How well do first-principles methods describe Pr3Si2O7Cl3 (P21)?

Volume: calculated: r2SCAN+rVV10 15.85 Å³/atom; r²SCAN 16.06 Å³/atom | expt.: 15.72 Å³/atom (diffraction)